{"formula": "TaPtS3Se", "sg": "Pm", "case": "free-standing 2D crystal, 2-layer", "xc": "PBE+D3(BJ)", "mean distance to the nearest neighbour [Å]": 2.431, "height between the outermost atoms [Å]": 9.041, "mean spacing of the layers [Å]": 5.776}
{"formula": "Ag12In2GaSn", "sg": "I4/mmm", "xc": "MACE-MPA-0 (machine-learned potential)", "shear modulus (Hill average) [GPa]": 17.01, "Young's modulus (Hill average) [GPa]": 47.13, "highest zone-centre vibration of the computed cell [cm⁻¹]": 136.1, "energy of mixing from Ag6InSn and Ag6InGa in the P4/mmm structure [meV/atom]": 2.446}
{"formula": "Ga2AlAs2Sb", "sg": "P3m1", "case": "(11-20) surface, t_film = 10.4 Å", "xc": "PBE", "ionization energy [eV]": 4.9}
{"formula": "CdI2-type HfS2", "case": "free-standing 2D crystal, 3-layer", "xc": "LDA", "ionization energy [eV]": 6.5}
{"formula": "2H-MoS2", "case": "neutral Mo antisite on the S site (Mo(S)), 24-atom simulation cell", "xc": "HSE06", "calculated widest gap near the Fermi level [eV]": 1.097, "calculated gap between filled and empty levels [eV]": 1.097, "net spin moment of the cell [μB]": 2, "largest spin moment on one atom [μB]": 2.128}
{"formula": "FeB-type LaSi", "sg": "Pnma", "case": "(010) surface, t_film = 7.9 Å", "xc": "PBE+D3(BJ)", "work function [eV]": 2.9}
{"formula": "In3GaS4", "sg": "P3m1", "case": "Cd substituting for In (site 1 of 3), 1 in 12", "xc": "SevenNet-l3i5+D3(BJ) (machine-learned potential)", "substitution energy [eV]": 0.7}
{"formula": "Al5PAs4", "sg": "I-4", "xc": "HSE06", "calculated widest gap near the Fermi level [eV]": 2.139, "calculated gap between filled and empty levels [eV]": 2.139}
{"formula": "Ti4InC2Sb", "sg": "P-6m2", "xc": "PBE", "density of states within about 0.4 eV of the Fermi level [states/eV per atom]": 0.521}
{"formula": "Lu2Pd2In", "case": "(100) film, about 8 Å thick (on the ordered crystal's own axes), with Sc for the outermost Lu", "xc": "LDA", "work function [eV]": 3.6}
{"formula": "TiS2", "sg": "P-3m1", "case": "sheet, 1 layer", "xc": "r2SCAN+rVV10", "electron affinity [eV]": 5.8}
{"formula": "Pt6NiPdSi8", "sg": "Cm", "xc": "r2SCAN+rVV10", "remark": "doubtful: it includes the strain energy of another functional's geometry", "energy of formation [eV/atom]": -0.6}
{"formula": "rock-salt GeC", "sg": "Fm-3m", "xc": "PBEsol", "density of states within about 0.2 eV of the Fermi level [states/eV per atom]": 0.415, "mean Fermi velocity [10⁵ m/s]": 6.953}
{"formula": "CaPd2As2", "sg": "I4/mmm", "case": "(100) surface, 6.4 Å film", "xc": "PBEsol", "surface energy [J/m2]": 0.9}
{"formula": "zinc-blende ZnSe", "sg": "F-43m", "case": "(110) surface, 6.0 Å film", "xc": "PBE", "electron affinity [eV]": 3.5, "experiment": "electron affinity = 4.12 eV ((110) face, photoemission ionisation energy minus band gap)"}
{"formula": "YSc2N3", "sg": "P-3m1", "case": "neutral N vacancy (next to 6 Sc), 24-atom cell, from the pure elements", "xc": "PBE", "remark": "doubtful: it includes the strain energy of another functional's geometry", "defect formation energy [eV]": 3.4}
{"formula": "marcasite FeS2", "sg": "Pnnm", "case": "Cl-for-S substitution (Cl(S)), doped at 1 in 16, biaxially strained by +2% in the (001) plane", "xc": "PBE", "net spin moment of the cell [μB]": 1, "largest spin moment on one atom [μB]": 0.224}
{"formula": "K2ClBr", "sg": "R-3m", "case": "(10-10) surface, 7.6 Å film", "xc": "LDA", "electron affinity [eV]": 2.6}
{"formula": "TaWSSe3", "sg": "P3m1", "case": "neutral O interstitial (O(i)), 24-atom supercell, referenced to the pure elements", "xc": "r2SCAN", "remark": "doubtful: it includes the strain energy of another functional's geometry", "defect formation energy [eV]": -1.2}
{"formula": "Cr3Fe", "sg": "Fm-3m", "xc": "PBE", "remark": "not the ground state", "net moment [μB/atom]": 0.5}
{"formula": "Au5Ag", "case": "(100) film, about 14 Å thick ({111} on the underlying cubic axes)", "xc": "PBE", "work function [eV]": 5.1}
{"formula": "wurtzite GaP", "case": "(10-10) surface, t_film = 10.0 Å", "xc": "PBEsol", "mean distance to the nearest neighbour [Å]": 2.311, "distance between the film's outermost nuclei [Å]": 8.181, "shortest distance between two atoms [Å]": 2.249}
{"formula": "β-GaS", "sg": "P63/mmc", "case": "free-standing 2D crystal, 2-layer", "xc": "PBE+D3", "calculated smallest direct gap [eV]": 2.067, "experiment": "bulk GaS (P63/mmc): smallest direct gap = 2.79 eV (powder, diffuse reflectance)"}
{"formula": "InAl2P3", "sg": "Imm2", "case": "(100) surface, 5.9 Å film", "xc": "LDA", "ionization energy [eV]": 5.6}
{"formula": "Ge2N2O", "sg": "Cmc21", "xc": "PBE", "bulk modulus [GPa]": 80}
{"formula": "tetragonal AgInSe2", "case": "(110) surface, t_film = 4.4 Å", "xc": "LDA", "calculated band gap [eV]": 1.8, "experiment": "bulk AgInSe2 (I-42d): band gap = 1.2 eV"}
{"formula": "GaIn3PAs3", "sg": "Amm2", "case": "neutral vacancy on the As sublattice (V(As)) (next to 2 Ga and 2 In), 32-atom simulation cell", "xc": "LDA", "remark": "doubtful", "net spin moment of the cell [μB]": 0.318, "largest spin moment on one atom [μB]": 0.030}
{"formula": "Mo3Ge2Si4", "sg": "C2/m", "case": "(001) surface, 18.6 Å film", "xc": "PBE", "surface energy [J/m2]": 1.7}
{"formula": "In2NAs", "sg": "P-4m2", "xc": "PBEsol", "remark": "doubtful", "density of states within about 0.4 eV of the Fermi level [states/eV per atom]": 0.157}
{"formula": "CuPt-ordered Ga2PAs", "case": "(11-20) surface, t_film = 5.9 Å", "xc": "LDA", "ionization energy [eV]": 5.3}
{"formula": "orthorhombic MgSiN2", "sg": "Pna21", "xc": "PBE+D3", "energy of formation [eV/atom]": -1.3}
{"formula": "Ti3VO8", "sg": "C2/m", "xc": "SevenNet-l3i5 (machine-learned potential)", "shear modulus (Hill average) [GPa]": 90.61, "Young's modulus (Hill average) [GPa]": 238.6, "Poisson's ratio (Hill average)": 0.317, "longitudinal speed of sound in a polycrystal [km/s]": 8.964, "transverse speed of sound in a polycrystal [km/s]": 4.642, "elastic Debye temperature [K]": 703.9}